DFT results

| formula | space group | case | functional | theoretical band gap [eV] | experimental value |
|---|---|---|---|---|---|
| TaRh₂Al | #123 | - | BEEF-vdW | 0.00 | - |
| Pt₂PdSe₆ | #162 | P3̄1m site ordering, fraction of unlike pairs = 67% | HSE06+D3(BJ) | 0.00 | - |
| KSc₂NbO₆ | #12 | - | r2SCAN50 | 8.32 | - |
| C₁₀HgMn₂O₁₀ | #2 | under an applied pressure of 4.5 GPa | hybrid DFT (HSE06) | 3.84 | - |
| CrFeAl | #107 | - | r2SCAN-L | 0.00 | - |
| ordered LaTa₀.₅Nb₀.₅O₄ | #5 | (100) plane strained biaxially by -0.8% | GW (G0W0 from HSE06) | 5.93 | - |
| brannerite-type ZnV₂O₆ | #12 | (010) biaxial strain, ε∥ = +3%, ε⊥ = 0 | hybrid DFT (HSE06) | 3.77 | unstrained ZnV2O6 (C2/m): band gap = 2.09 eV (powder, diffuse reflectance) |
| ordered AgCd₀.₅Zn₁.₅GaS₄ | #1 | +3% strain along [010], no Poisson relaxation | hybrid DFT (HSE06) | 2.59 | - |